Calculated properties

Calculations on Ta9FeCoS6 (P-6, No. 174) with revPBE (remark: doubtful) yield an energy of formation of -0.71 eV/atom.
Calculations on the (11-20) HfWN2 surface (P-6m2, No. 187) (8.8 Å thick film) with DFT (r2SCAN) (remark: doubtful: it includes the strain energy of another functional's geometry) yield a surface energy of 2.65 J/m2.
Calculations on the (111) fluorite-type cobalt disilicide surface (Fm-3m, No. 225) (9.3 Å thick film) with vdW-DF (remark: doubtful: it includes the strain energy of another functional's geometry) yield a surface energy of 1.34 J/m2.
Calculations on nitrogen on the carbon site (N(C)) in PbGeCSi (R3m, No. 160) (dopant: N, 25%) with DFT-PBEsol yield a density of states within about 0.4 eV of the Fermi level of 0.172 states/eV per atom.
With DFT-PBEsol, we obtain for F substituting for O in RbAuO (I4/mmm) (8.33% F) a lattice constant a of 9.937 Å, a lattice constant c of 5.778 Å, a mean distance from the doped site to its 2 nearest neighbours of 2.595 Å and a change in volume per atom of 0.918 %.
With DFT (r2SCAN), we obtain for palladium on the gold site (Pd(Au)) (next to 10 Au and 2 Sn) in zeta′-Au5Sn (dopant: Pd, 20%) a lattice constant a of 5.113 Å, a lattice constant c of 14.19 Å, a mean distance from the doped site to its 12 nearest neighbours of 2.930 Å and a change in volume per atom of -3.000 %.
With WC, we obtain for a sheet of Fe8S4Te3Se a density of states within about 0.4 eV of the Fermi level of 0.740 states/eV per atom.
With r²SCAN+rVV10, we obtain for the (11-20) surface of KInS2 (R-3m) (7.8 Å film) an ionization energy of 5.48 eV.
Experimentally, CdCl2 (R-3m) has a band gap of 6.4 eV (single crystal, near-normal-incidence reflectance). Calculations on CdCl2 (cadmium chloride) (R-3m, No. 166) with hybrid DFT (HSE06) yield a theoretical band gap of 4.90 eV.
With DFT-PBE, we obtain for the (11-20) Co3Ge2 surface (P-6m2, No. 187) (3.9 Å thick film) a theoretical band gap of 0.00 eV.
Calculations on a neutral P interstitial in wurtzite BP (P63mc) (36-atom cell) with DFT-PBEsol (remark: doubtful) yield a net spin moment of the cell of 0.000 μB and a largest spin moment on one atom of 0.000 μB.
Calculations on vanadium on the titanium site (4-fold site) in ZrTiO4 (zirconium titanate) (Cm, No. 8) (dopant: V, 16.7%) with DFT (LDA) yield a net spin moment of the cell of 1 μB and a largest spin moment on one atom of 0.914 μB.
With DFT-PBE, we obtain for the (11-20) GaAlN2 surface (P3m1, No. 156) (9.5 Å thick film) a surface energy of 1.90 J/m2.
With DFT-PBEsol, we obtain for MgZnSe2 (P3m1, No. 156) a lattice constant a of 4.087 Å and a lattice constant c of 6.713 Å.
With DFT-PBE, we obtain for the (010) W2MoGe2Si4 surface (Imm2, No. 44) (14.7 Å thick film) a work function of 4.84 eV.
Calculations on Lu2ScAlO6 (R3, No. 146) with DFT-PBEsol yield a volume of 11.7 Å³/atom.